1T-CrTe2 (P-3m1) was studied in rev-vdW-DF2, where its a-axis lattice constant equals 3.788 Å, its unit-cell edge length c equals 6.079 Å, its ρ_calc equals 6.752 g/cc, its avg. NN distance rNN equals 2.684 Å and its mean interlayer distance equals 6.079 Å. In the lab, it shows a = 3.782, c = 6.02 Å (single crystal, 120 K, single-crystal X-ray diffraction).
Within r²SCAN, a neutral Sc-on-Pd antisite in Au2GaPdSc4 (#166) (32-atom cell) is found to have an average outward displacement of the defect's nearest neighbors of 0.155 Å and a largest host-atom relaxation distance of 0.277 Å.